Computed values

TcAs2 in Pnnm, orthorhombic was studied in optB88-vdW, where its calculated energy gap equals 0.00 eV.

Within hybrid DFT (HSE06), Rb2GdScO4 in Pbcn, orthorhombic is found to have a calculated energy gap of 5.12 eV.

Within hybrid DFT (HSE06), Ca2MgCrN4 in I-4, tetragonal is found to have a calculated energy gap of 2.35 eV.

Within hybrid DFT (HSE06), KBeSb in P6_3/mmc, hexagonal is found to have a calculated energy gap of 1.37 eV.

Rh4GeB in Pnma, orthorhombic was studied in DFT (r2SCAN), where its calculated energy gap equals 0.00 eV.

Within DD-RSH-CAM with spin-orbit coupling, B3 beryllium telluride is found to have a calculated energy gap of 2.63 eV. In experiments on BeTe (F-43m), the band gap is 2.7 eV (zincblende).

Cr4O3(AsO4)2 in P-1 was studied in hybrid DFT (HSE06), where its calculated energy gap equals 3.37 eV.

Ba8Sr7Ca8EuMo8O48 in P1 was studied in HSEsol, where its calculated energy gap equals 0.97 eV.